First-principles data

| Crystal | Space group | Case | Functional | Remark | Magnetization M [Bohr magnetons per atom] | expt. |
|---|---|---|---|---|---|---|
| MnBeZn₂O₄ | No. 121 | uniaxial strain ∥ [110]: -2.4% | HSE06 hybrid DFT | - | 0.62 | - |
| VSn₂S₅Se | No. 156 | - | HISS | - | 0.11 | - |
| Hf₂Mn₃Fe | No. 166 | - | DFT (PBEsol) | - | 0.55 | - |
| CoAu₅ | No. 65 | - | DFT (PBEsol) | not the ground state | 0.29 | - |
| MoMnIrSi | No. 44 | - | DFT (PBEsol) | - | 0.54 | - |
| TiAs | P-6m2 | -1% biaxial strain in the (0001) plane | r2SCAN meta-GGA | - | 0.45 | - |
| CaCoOS | No. 36 | +3% shear deformation between [010] and [100] | PBEsol+SOC | - | 0.00 | - |
| CsOsF6 | R-3 | -1.5% uniaxial strain along [1-100] | DFT (PBEsol) | - | 0.38 | - |
| Co4Ni | Immm | +2.4% biaxial strain in the (100) plane | HSE06 hybrid DFT | - | 1.76 | - |
| Ni7Al | I4/mmm | - | HSE06 hybrid DFT | - | 0.61 | - |
| MnCr₂Se₄ | No. 2 | -2% equibiaxial strain in (001) | SCAN+rVV10 | - | 0.00 | - |
| V₃Au₅ | No. 38 | - | r2SCAN meta-GGA | - | 0.87 | - |
| RbCrF₆ | No. 148 | - | optPBE-vdW | - | 0.12 | - |
| Gd₆TeO₁₂ | No. 148 | - | PBEsol+SOC | - | 2.20 | - |
| HfNbVN3 | P312 | - | BEEF-vdW | - | 0.16 | - |
| B2 CoSi | - | -0.75% equibiaxial strain in (001) | DFT (PBEsol) | - | 0.25 | - |
| RuAlCl₆ | No. 166 | uniaxial strain ∥ [0001]: -1% | sX-LDA | not the ground state | 0.00 | - |
| RuNO2F6 | Cmmm | - | DFT-LDA | - | 0.30 | - |
| CaInVF₆ | No. 149 | uniaxial strain ∥ [0001]: -0.75% | DFT (PBEsol) | - | 0.22 | - |
| WNi4 | R-3m | - | DFT (PBEsol) | - | 0.33 | - |
| Fe₅Ir | No. 12 | - | vdW-DF-cx | - | 2.13 | - |
| VPt3 | Pm-3m | +3% uniaxial strain along [001] | r2SCAN+rVV10 | - | 0.33 | unstrained VPt3 (Pm-3m): saturation moment per atom 0.025 μB (4.2 K, high-field magnetization to 150 kOe) |
| FePdNi₂B₂ | No. 42 | - | r2SCAN meta-GGA | not the ground state | 0.48 | - |
| ZrVS₃Se | No. 156 | using the ZrSnS₃Se cell parameters | HSE06 hybrid DFT | - | 0.17 | - |